HSE06 run on GaAl2PAs2 (space group #156), Mg incorporated on the Ga sublattice (Mg_Ga) (next to 1 As and 3 P), sublattice concentration 1/8 finished: calculated largest energy gap near the Fermi level = 1.980 eV, calculated energy gap between occupied and unoccupied states = 0.000 eV
r²SCAN+rVV10 run on Si (space group C2/m), Al substituting for Si (site 1 of 4), 3.12% Al finished: calculated largest energy gap near the Fermi level = 0.338 eV, calculated energy gap between occupied and unoccupied states = 0.000 eV [experiment: undoped Si (diamond structure, Fd-3m): band gap = 1.11 eV]
HSE06 run on ordered In0.75Ga0.25P (space group #115) finished: calculated largest energy gap near the Fermi level = 1.542 eV, calculated energy gap between occupied and unoccupied states = 1.542 eV [experiment: In0.75Ga0.25P (P63mc): band gap = 1.6 eV (nanostructure, 10 K, photoluminescence assigned to band-to-band emission)]
HSE06 run on BeCu2I4 (space group I-42m), Zn substituting for Cu, 1 in 10 finished: calculated largest energy gap near the Fermi level = 1.952 eV, calculated energy gap between occupied and unoccupied states = 0.828 eV, total spin magnetic moment of the cell = 1 Bohr magnetons, largest local spin magnetic moment μ_spin = 0.420 Bohr magnetons